Calculated properties

When YFe3 (R-3m) is measured, the saturation moment per atom is 1.33 μB (2 K, SQUID magnetometry). MS2 predicts that rhombohedral YFe₃ (space group R3̄m) has a net magnetic moment μ of 1.40 μB/atom.
In experiments on LuIr (Pm-3m), a = 3.33 Å (diffraction). HSE06+D3 predicts that CsCl-type LuIr has a cell length a of 3.292 angstrom.
In the lab, HgSb4S8 (C2/c) shows a volume of 24.06 Å³/atom (diffraction). HSE06 hybrid DFT gives livingstonite (HgSb₄S₈) a mean atomic volume of 26.3 A^3/atom.
G₀W₀@r2SCAN predicts that triclinic CuWO₄ (space group P1̄) (on the r2SCAN structure) has a theoretical smallest valence-to-conduction band separation at the same k-point of 2.61 eV.
DFT (PBEsol) predicts that AlV4S8 (space group F-43m) has a spin magnetic moment of V of 0.12 Bohr magnetons.
When La5Ge3 (P63/mcm) is measured, a = 8.941, c = 6.878 Å. DFT (PBE) gives hexagonal La₅Ge₃ (space group P6₃/mcm) a cell length a of 9.027 angstrom and a c of 6.938 angstrom.
In the lab, RbTiO(PO4) (Pna21) shows a volume of 13.91 Å³/atom (293 K, diffraction). r2SCAN0 predicts that orthorhombic RbTiO(PO₄) (space group Pna2₁) has a mean atomic volume of 13.7 A^3/atom.
Measurements on Zn2P2S6 (C2/m) find a = 5.98, b = 10.347, c = 6.806 Å (295 K, powder XRD, on the paper's own axes). DFT-LDA predicts that monoclinic Zn₂P₂S₆ (space group C2/m) has a cell length a of 5.850 angstrom, a unit-cell parameter b of 10.135 angstrom, a c of 6.586 angstrom and a lattice parameter β of 107.02 degrees.
r2SCANh gives α-Na₃SbS₄ a highest zone-centre mode frequency (LO/TO splitting included) of 411 cm-1.
In the lab, Mn2Mo3O8 (P63mc) shows a volume of 11.48 Å³/atom (293 K, diffraction). PBE+U predicts that iseite (Mn₂Mo₃O₈) (remark: it relaxed far from the starting structure) has a mean atomic volume of 12.9 A^3/atom.
revTPSS gives monoclinic Pb₂VO₂(SeO₃)₂Cl (space group P2₁) a formation energy from the elements of -1.31 eV per atom.
r2SCANh predicts that O'3-NaNiO₂ has a formation energy from the elements of -1.48 eV per atom.
LAK gives tetragonal WOCl₄ (space group I4) (remark: without LO-TO splitting) a maximum zone-center phonon frequency (no LO-TO splitting) of 880 cm-1.
r2SCAN meta-GGA predicts that berthierite (FeSb₂S₄) has an energy of cohesion of 3.42 eV per atom.
BEEF-vdW predicts that cubic perovskite KMnF3 (space group Pm-3m) (remark: in its own antiferromagnetic order) has a net magnetic moment μ of 0.00 μB/atom.
Experimentally, InF3 (R-3c) has a band gap of 8.2 eV. HSE06+D3 gives rhombohedral InF₃ (space group R3̄c) a theoretical smallest valence-to-conduction band separation at the same k-point of 6.51 eV.
In experiments on FeSiO3 (Pbca), the bulk modulus is 101 GPa (ferrosilite, 298 K, adiabatic, Voigt-Reuss-Hill average). RPBE, Reuss's bound, as under hydrostatic pressure predicts that FeSiO₃ orthopyroxene has an incompressibility of 79 GPa.
Experimentally, Na2Ga2GeS6 (Fdd2) has a volume of 23.31 Å³/atom (293 K, diffraction). revPBE predicts that orthorhombic Na₂Ga₂GeS₆ (space group Fdd2) has a mean atomic volume of 25.9 A^3/atom.
Experimentally, HoMnO3 (P63cm) has an ordered moment of 3.1 μB (for Mn, 2 K, neutron powder diffraction). r2SCANh predicts that hexagonal HoMnO₃ (space group P6₃cm) (remark: 4f moments left out) has a spin magnetic moment of Mn of 3.22 Bohr magnetons.
optB86b-vdW predicts that Ba2GdInTe5 (space group Cmc21) has a net magnetic moment μ of 0.78 μB/atom.
In the lab, NaSb (P21/c) shows a formation enthalpy of -64 kJ/mol, or -0.33 eV/atom (298 K, thermochemical tables). MS2 gives monoclinic NaSb (space group P2₁/c) a formation energy from the elements of -0.34 eV per atom.
r2SCAN+D3, Reuss's bound, as under hydrostatic pressure predicts that CsTi3Bi5 (space group P6/mmm) has an incompressibility of 25 GPa.
In the lab, Mo2BC (Cmcm) shows a Young's modulus of 460 GPa (orthorhombic). HSE06 hybrid DFT predicts that orthorhombic Mo₂BC (space group Cmcm) has a shear modulus of a randomly oriented polycrystal of 214 GPa, an isotropic Young's modulus of 535 GPa, an effective isotropic Poisson ratio of 0.249, a c11 of 605 GPa, a c12 of 224 GPa and a c13 of 230 GPa.
In the lab, Sr2ZnSn2OS6 (P-421m) shows a band gap of 3.52 eV. B3LYP gives tetragonal Sr₂ZnSn₂OS₆ (space group P4̄2₁m) (on the r2SCAN structure) a theoretical electronic band gap of 3.40 eV.